According to PBEsol, TiRu3O8 (P2/m) (-1% biaxial strain in the (001) plane) has an a of 4.480 Å, a lattice parameter b of 3.021 Å, a lattice constant c of 9.126 Å, a theoretical density of 6.441 g/cm³, an average nearest-neighbor distance ⟨d_NN⟩ of 1.939 Å and a minimum first-shell coordination distance d_min of O of 1.915 Å.

At the PET-OMat-S (machine-learned potential) level, Pd2Au7Sn3 (P3m1) shows a formation energy per atom of -0.2 eV/atom.

At the PBEsol level, rhombohedral Ba1 Ge1 Si1 (No. 160) shows a formation energy per atom of -0.3 eV/atom.

At the HSE06 level, Ba2In2O5 (Ima2) shows a calculated minimum vertical band gap of 2.103 eV. As measured, Ba2In2O5 (Ima2) has an optical gap of 2.94 eV (at an unstated temperature, by diffuse reflectance spectroscopy, on a polycrystal).